crystal & space group & system & theory & remark & result & measured \\
\hline
tetragonal Ca$_2$RhAgN & P4/mmm & neutral Ag-on-Rh antisite (AgRh), 30 atoms per supercell & r2SCAN & - & DOS near E$_F$ (about ±0.4 eV) 0.368 states/eV per atom & - \\
orthorhombic MgTeMoO$_6$ & P2$_1$2$_1$2 & - & optB88-vdW & doubtful & harmonic mean of the directional hole effective masses 4.147 m_e & - \\
monoclinic Cu$_2$TiTe$_3$ & P2$_1$/m & sheet, layer count 2 & rVV10 & - & cleavage energy E$_{cl}$ 0.43 J/m^2 & - \\
LaNiSiN & P4/nmm & (100) surface, 7.6 Å film & r2SCAN & - & DOS near E$_F$ (about ±0.2 eV) 0.538 states/eV per atom & - \\
Cs3H2Br & P-3m1 & Ba substituting for Cs (next to 6 H), 1 in 12 & PET-OMat-S (machine-learned potential) & - & substitution energy E$_{sub}$ 0.05 eV & - \\
tetragonal Fe$_5$Co$_4$Pd & P4/m & - & PBEsol & - & DOS near E$_F$ (about ±0.2 eV) 0.933 states/eV per atom; near-E$_F$ spin polarization -68.89 %; modulus of rigidity (Hill average) 62.95 GPa; polycrystalline Young's modulus (Hill) 171.3 GPa; C11 316.4 GPa; C12 120.5 GPa & - \\
tetragonal CrPd$_{14}$Te & P4/mmm & neutral Pd-site vacancy (VPd) (site 1 of 5), 32 atoms per supercell & OFR2 & doubtful & net μ$_{spin}$ per cell 5.366 μB & - \\
MgTa2Pd9 & P4/mmm & neutral Ta-on-Pd antisite (site 3 of 4), 24-atom cell, from the pure elements & MS-PBEl & doubtful: it includes the strain energy of another functional's geometry & formation energy 1.11 eV & - \\
wurtzite InSb & P63mc & - & r2SCAN & - & average volume per atom 35.2 Å^3/atom & InSb (F-43m): volume 34.12 Å³/atom (diffraction) \\
trigonal KAsSeO$_6$ & P312 & - & PBEsol & without LO-TO splitting & highest-frequency Γ mode without LO–TO splitting 720 cm^-1 & - \\
NiS$_2$ (nickel disulphide) & - & sheet & HSE06 & - & valence band maximum below the vacuum level 6.29 eV & - \\
paramontroseite VO2 & Pnma & (100) surface, 13.9 Å film & PBEsol & - & surface energy γ 0.48 J/m^2 & - \\